In the lab, Co2VGa (Fm-3m) shows a volume of 12.08 Å³/atom (diffraction). Co2VGa intermetallic (space group No. 225) was studied in GGA-PBE, where its mean atomic volume equals 12 Å3/atom.
Within r²SCAN, Ru2CuAu intermetallic (space group No. 25) is found to have a mean atomic volume of 14 Å3/atom.
Within r²SCAN+D4, AsF6Sb (space group No. 160) is found to have a computed smallest valence-to-conduction band separation at the same k-point of 6.08 eV.
Within r²SCAN, Fr2InBr5 (francium indium bromide) (space group No. 123) is found to have a ΔH_f of -1.6 eV/atom.
LiHfZrN3 (lithium hafnium zirconium nitride) (space group No. 166) was studied in r²SCAN, where its density ρ equals 7.78 g/cm3.
Measurements on MnNbO4 (rutile, P42/mnm) find a density of 5.02 g/cm³ (293 K, pycnometry). MnNbO4 (manganese niobium oxide) (space group No. 2) was studied in r²SCAN, where its density ρ equals 5.33 g/cm3 and its atomisation energy per atom equals 6.07 eV/atom.
Within r²SCAN, BiCaIO2 (space group No. 107) is found to have a density ρ of 6.29 g/cm3, a decomposition energy (negative if stable) of 12 meV per atom and an atomisation energy per atom of 4.25 eV/atom.
D022 Ni3V (space group No. 139) was studied in isotropic Eliashberg theory in r²SCAN, where its r2SCAN-based critical temperature within the isotropic Migdal–Eliashberg formalism equals 0.0 K.
Within r²SCANh, Li2TaSbO6 (space group R-3) is found to have a computed smallest valence-to-conduction band separation at the same k-point of 5.23 eV, a density ρ of 6.59 g/cm3 and a decomposition energy (negative if stable) of 16 meV per atom.
ordered Zr0.5Ti0.5F3 (space group No. 225) was studied in r²SCAN, where its density ρ equals 3.04 g/cm3, its decomposition energy (negative if stable) equals 42 meV per atom and its atomisation energy per atom equals 5.67 eV/atom.
Within r²SCAN, ordered Zr0.5Ti0.5B2 (space group No. 55) is found to have a density ρ of 5.18 g/cm3, a decomposition energy (negative if stable) of 248 meV per atom, an atomisation energy per atom of 6.70 eV/atom and a DOS at the Fermi level of 0.13 per eV per atom.
Zr6Ta4N5 (zirconium tantalum nitride) (space group No. 38) was studied in r²SCAN, where its mean atomic volume equals 15 Å3/atom.